Calculated properties

- rhombohedral Sr<sub>2</sub>AsI (R-3m): HSE calculated bandgap 2.2 eV
- SrGa2S4 (I-4): HSE calculated bandgap 4.0 eV; vs measured: SrGa2S4 (orthorhombic, Fddd): band gap 4.4 eV
- tetragonal Cs<sub>2</sub>PbCl<sub>2</sub>F<sub>2</sub> (I4/mmm): HSE calculated bandgap 4.4 eV
- orthorhombic ScSI (Pmmn): DD-r²SCANH with spin-orbit coupling calculated bandgap 2.8 eV
- rhombohedral Na<sub>3</sub>TlF<sub>6</sub> (R3): HSE calculated bandgap 5.5 eV
- Li2SnTe2 (P-3m1): r²SCAN+rVV10 calculated bandgap 1.0 eV
- rhombohedral Pb<sub>2</sub>PoSe (R-3m): HSE calculated bandgap 0.7 eV
- Tl5BiO4 (C2/m): HSE calculated bandgap 0.2 eV
- orthorhombic TiOF<sub>2</sub> (Cmcm): r²SCAN+rVV10 calculated bandgap 3.0 eV; vs measured: TiOF2 (cubic, Pm-3m): band gap 2.97 eV (powder, UV-Vis diffuse reflectance)
- KLaSn (P4/nmm): r²SCAN calculated bandgap 0.1 eV
- monoclinic MgZn<sub>5</sub>O<sub>6</sub> (Cm): HSE calculated bandgap 2.8 eV
- HgCdSe2 (P3m1): r²SCAN calculated bandgap 0.1 eV
- rhombohedral LaMnO<sub>3</sub>: r²SCAN calculated bandgap 0.0 eV; vs measured: LaMnO3 (orthorhombic perovskite, Pnma): band gap 1.3 eV
- rhombohedral Tl<sub>2</sub>BrCl (R-3m): DD-r²SCANH with spin-orbit coupling calculated bandgap 3.3 eV
- hexagonal Ba<sub>2</sub>B<sub>3</sub>S<sub>6</sub>F (P-6c2): HSE calculated bandgap 3.9 eV
- hexagonal NaPt<sub>2</sub>Se<sub>3</sub> (P6<sub>3</sub>mc): HSE calculated bandgap 1.7 eV
- hexagonal Sr<sub>2</sub>In (P6<sub>3</sub>/mmc): r²SCAN calculated bandgap 0.0 eV
- tetragonal Cu<sub>2</sub>BeSiSe<sub>4</sub> (I-42m): HSE calculated bandgap 1.7 eV
- orthorhombic BSeS (Aea2): HSE calculated bandgap 1.6 eV
- orthorhombic KAuS<sub>2</sub> (Pmmm): r²SCAN+rVV10 calculated bandgap 0.4 eV
- tetragonal LiPt<sub>4</sub>Be<sub>2</sub> (P4/mmm): r²SCAN calculated bandgap 0.0 eV
- monoclinic Hg<sub>2</sub>Zn<sub>2</sub>(SO<sub>4</sub>)<sub>3</sub> (C2/c): HSE calculated bandgap 4.5 eV
- rhombohedral Th<sub>2</sub>COF<sub>2</sub> (R3m): DD-r²SCANH with spin-orbit coupling calculated bandgap 3.3 eV
- trirutile-type Li<sub>2</sub>GeF<sub>6</sub>: r²SCAN calculated bandgap 7.2 eV